First-principles data

formula  symmetry  system  measured  method  result
Cs3Ag2I  P4/mmm  under uniaxial strain of +1.5% in the [100] direction  -  N12-SX  calculated E_g 0.4 eV
V2Pt2Se5Te3  P3m1  lattice fixed to that of Ta2Pt2Se5Te3  -  r²SCAN+rVV10  net spin moment 0.2 Bohr magnetons per atom
MgTaCu4  F-43m  (001) plane strained biaxially by +0.75%  -  DFT (r2SCAN)  density of states within about 0.2 eV of the Fermi energy 0.631 states/eV per atom; strain energy per atom 0.925 meV atom⁻¹; mean in-plane normal stress in the tension-positive convention 1.586 GPa
UCo2Ge2  I4/mmm  -  volume 15.81 Å³/atom (diffraction)  DFT (PBEsol)  V/N 15 Å3/atom
W3Mo2Ru3  Pm  -  -  DFT (LDA)  density of states within about 0.2 eV of the Fermi energy 1.015 states/eV per atom
Cu2Al3  P-3m1  -  -  DFT (PBEsol)  density of states within about 0.2 eV of the Fermi energy 0.263 states/eV per atom
Hf2Ni2AlAs  I-42d  -  -  OFR2  calculated E_g 0.6 eV
MgNiC2O6  R-3  -  -  DFT (PBEsol)  formation energy from the elements -1.7 eV atom⁻¹